[PBE+D3(BJ)] Mo2S3Se [P3m1, No. 156], shear strain of +3.6% between the [11-20] and [0001] directions (remark: without LO-TO splitting): highest zone-center phonon frequency = 462 cm-1
[optB86b-vdW] AuLi [Pm-3m, No. 221], using the PdLi cell parameters (remark: without LO-TO splitting): highest zone-center phonon frequency = 422 cm-1
[GFN1-xTB (tight binding)] hexagonal InN, (0001) biaxial strain, ε = -0.75% (remark: without LO-TO splitting): highest zone-center phonon frequency = 436 cm-1; vs measured: InN (F-43m): highest zone-centre phonon = 457 cm⁻¹ (film, Raman scattering)
[MACE-MPA-0+D3(BJ) (machine-learned potential)] MgGeO3 [R32, No. 155], using the MgSnO3 cell parameters (remark: without LO-TO splitting): highest zone-center phonon frequency = 592 cm-1; vs measured: unstrained MgGeO3 (R-3): highest zone-centre phonon = 719 cm⁻¹ (powder, 293 K, Raman spectroscopy)
[PET-OMat-S (machine-learned potential)] AuFeP [P-62m, No. 189] (remark: without LO-TO splitting): highest zone-center phonon frequency = 323 cm-1
[MACE-MPA-0 (machine-learned potential)] Ti2N2O [Cmc21, No. 36] (remark: without LO-TO splitting): highest zone-center phonon frequency = 744 cm-1
[DFT-PBE] PbZnSeTe [P3m1, No. 156] (remark: without LO-TO splitting): highest zone-center phonon frequency = 178 cm-1
[MACE-MPA-0 (machine-learned potential)] InBNP [P3m1, No. 156] (remark: without LO-TO splitting): highest zone-center phonon frequency = 548 cm-1
[MACE-MPA-0 (machine-learned potential)] Ba2PbSnO6 [Fm-3m, No. 225] (remark: without LO-TO splitting): highest zone-center phonon frequency = 671 cm-1
[DFT (LDA)] BaMg2Bi2 [P-3m1, No. 164], uniaxial [0001] strain of +2.4% (remark: without LO-TO splitting): highest zone-center phonon frequency = 223 cm-1
[DFT-PBE] SnSi5C6 [P3m1, No. 156] (remark: without LO-TO splitting): highest zone-center phonon frequency = 913 cm-1
[PBE+D3(BJ)] Sb2Se2Te [R-3m, No. 166], (0001) biaxial strain, ε = +3% (remark: without LO-TO splitting): highest zone-center phonon frequency = 180 cm-1